{"compound": "CaF2-type CoSi₂", "method": "derived from a Pourbaix diagram (r2SCAN, with tabulated energies of ions and oxides)", "largest driving force per Co atom to decompose in water at pH 0 from −0.2 to 0.2 V [eV]": 9.87}